PET-OMAD-S (machine-learned potential) run on ordered ZnS₀.₂Se₀.₈ (#119) finished: formation energy from the elements = -0.70 eV per atom
r2SCAN run on rock-salt PbTe (#225) (remark: doubtful: it includes the strain energy of another functional's geometry) finished: formation energy from the elements = -0.51 eV per atom [lab value: formation enthalpy -70.6 kJ/mol (at 298 K)]
PBEsol run on Sc₄YN₅ (scandium yttrium nitride) (#166) finished: formation energy from the elements = -1.99 eV per atom
LDA run on Ge2 S5 Sb1 Sc1 (#156) (remark: doubtful: it includes the strain energy of another functional's geometry) finished: formation energy from the elements = -0.80 eV per atom
optB88-vdW run on ZrNb₅N₆ (zirconium niobium nitride) (#12) (remark: doubtful: it includes the strain energy of another functional's geometry) finished: formation energy from the elements = -1.28 eV per atom
LAK run on ordered In₀.₅Ga₁.₅O₃ (#8) (remark: doubtful: it includes the strain energy of another functional's geometry) finished: formation energy from the elements = -2.05 eV per atom
r2SCAN run on Zr3CN2 (C2/m), C2/m order with 50% unlike pairs finished: formation energy from the elements = -1.73 eV per atom
PBE+rVV10L run on VTaC₂ (vanadium tantalum carbide) (#10) (remark: doubtful: it includes the strain energy of another functional's geometry) finished: formation energy from the elements = -0.55 eV per atom
PBEsol run on Ba₂AlNbO₆ (barium aluminum niobium oxide) (#225) finished: formation energy from the elements = -3.06 eV per atom
PBE run on MnFePtPd (P4mm) (remark: not the ground state; doubtful: it includes the strain energy of another functional's geometry) finished: formation energy from the elements = 0.05 eV per atom
LDA run on CrMn3Te4 (C2/m) finished: formation energy from the elements = 0.11 eV per atom
SCAN run on C1 Mo1 N1 Zr1 (#160) (remark: doubtful: it includes the strain energy of another functional's geometry) finished: formation energy from the elements = -0.83 eV per atom
PBEsol run on Ge1 Ir3 Si2 Ti3 (#174) finished: formation energy from the elements = -0.94 eV per atom
PBEsol run on ordered Al₀.₅Ga₀.₅As (#216) finished: formation energy from the elements = -0.37 eV per atom
PBEsol run on InGa₂AlO₆ (indium gallium aluminum oxide) (#8) finished: formation energy from the elements = -2.04 eV per atom
PET-OMat-S (machine-learned potential) run on Fe₂CoNiB₂ (iron cobalt nickel boride) (#28) finished: formation energy from the elements = -0.26 eV per atom
PET-OMAD-S (machine-learned potential) run on ordered Sn₀.₂₅Ge₀.₇₅C (#12) finished: formation energy from the elements = 0.56 eV per atom
r2SCAN run on rock-salt NbC finished: formation energy from the elements = -0.70 eV per atom [lab value: formation enthalpy -140 kJ/mol, or -0.73 eV/atom (NaCl-type)]
PBE+U run on Ca₂FeTaO₆ (calcium iron tantalum oxide) (#11) finished: formation energy from the elements = -3.06 eV per atom
PBEsol run on BaPbHf2O6 (P4/mmm) (remark: doubtful: it includes the strain energy of another functional's geometry) finished: formation energy from the elements = -2.96 eV per atom
PET-MAD-S 1.6 (machine-learned potential) run on Ga2 Se3 Te1 Tl2 (#156) (remark: doubtful: it includes the strain energy of another functional's geometry) finished: formation energy from the elements = -0.39 eV per atom
SevenNet-l3i5+D3(BJ) (machine-learned potential) run on InAlSe₃ (indium aluminum selenide) (#8) finished: formation energy from the elements = -0.63 eV per atom
PBEsol run on ScYAl₂N₄ (scandium yttrium aluminum nitride) (#111) finished: formation energy from the elements = -1.40 eV per atom
PBE run on NdCo₉Si₄ (neodymium cobalt silicide) (#140) finished: formation energy from the elements = -0.48 eV per atom